{"compound": "ZnWF₆", "space_group": "R-3", "method": "r2SCAN", "calculated band-gap energy [eV]": 0.00}
{"compound": "BaAg2SnS3Se", "space_group": "P1", "method": "PBEsol0", "calculated band-gap energy [eV]": 1.91}
{"compound": "Y₄Bi₃Sb", "space_group": "Cmmm", "method": "HSE06", "calculated band-gap energy [eV]": 0.00}
{"compound": "Rb₂LiIrI₂Br₄", "space_group": "C2/m", "method": "HSE06", "calculated band-gap energy [eV]": 2.92}
{"compound": "Rh₄S₃OCl₄", "space_group": "P3m1", "method": "evGW0@r2SCAN", "calculated band-gap energy [eV]": 1.91}
{"compound": "CoAlSi", "space_group": "P2₁/m", "system": "at 9 GPa", "method": "MS-B86bl", "calculated band-gap energy [eV]": 0.00}
{"compound": "ZrNi2Si2", "space_group": "Fmmm", "method": "HSE06", "calculated band-gap energy [eV]": 0.00}
{"compound": "Nb₅W₃", "space_group": "P4/mmm", "method": "r2SCAN", "calculated band-gap energy [eV]": 0.00}
{"compound": "chalcopyrite lithium indium sulfide", "space_group": "I-42d", "experimental value": "LiInS2 (orthorhombic, Pna21): band gap = 3.57 eV", "method": "SCAN", "calculated band-gap energy [eV]": 2.68}
{"compound": "CsKAg₂ZrS₄", "space_group": "P2", "system": "+2.4% biaxial strain in the (010) plane, other dimensions held", "method": "mTASK", "calculated band-gap energy [eV]": 3.39}
{"compound": "Ca₂CdO₃", "space_group": "P-3m1", "system": "on the lattice of Ca2MgO3", "method": "HSE06", "calculated band-gap energy [eV]": 4.48}
{"compound": "Cs3RbTe2", "space_group": "P-4m2", "system": "+1.5% biaxial strain in the (001) plane, other dimensions held", "method": "DD-RSH-CAM+SOC", "calculated band-gap energy [eV]": 3.42}
{"compound": "Cu2InGaSe2S2", "space_group": "Fmm2", "system": "-1.5% uniaxial strain along [010]", "experimental value": "Cu2InGaSe2S2 (alloy, I-42d): band gap = 1.56 eV (nanostructure, 295 K, optical absorption)", "method": "vdW-DF-C09", "calculated band-gap energy [eV]": 0.18}
{"compound": "Sb₂AsS₂", "space_group": "C2/m", "system": "at 3 GPa", "method": "HSE12s+SOC", "calculated band-gap energy [eV]": 0.29}
{"compound": "Li₂CuAsS₄", "space_group": "I-42m", "method": "r2SCAN", "calculated band-gap energy [eV]": 1.13}
{"compound": "Sr₂Ca₄TeSe₄S", "space_group": "C2", "method": "mTASK", "calculated band-gap energy [eV]": 3.71}